According to HSE06, TiSn4O10 (#2) has a volume per atom of 11.7 Å³ per atom.
At the r2SCAN level, Sn3Te4 (C2/m) shows a volume per atom of 32.9 Å³ per atom.
At the r2SCAN level, Cu3AsTe4 (I-42m) shows a volume per atom of 26.5 Å³ per atom.
At the r²SCAN+rVV10 level, B2 LaMg (#221) shows a volume per atom of 31.1 Å³ per atom. In experiments on it, the volume is 31.05 Å³/atom (diffraction).
According to r2SCAN, Cu2InBS4 (#82) has a volume per atom of 17.4 Å³ per atom.
According to r2SCAN, Li3Al2VO6 (#12) has a volume per atom of 8.4 Å³ per atom.
According to r²SCAN+rVV10, HgZn2S3 (#9) has a volume per atom of 21.2 Å³ per atom.
According to r2SCAN, AgCd15Be8O24 (#1) has a volume per atom of 12.0 Å³ per atom.
According to LDA, Ti3ON (#161) has a volume per atom of 10.6 Å³ per atom.
At the HSE06 level, CaTi5O11 (#62) shows a volume per atom of 11.8 Å³ per atom.
According to r²SCAN+rVV10, Tl2CdBr8 (#12) has a volume per atom of 31.4 Å³ per atom.
According to r2SCAN, CaHf3N4 (P63/mmc) has a volume per atom of 12.2 Å³ per atom.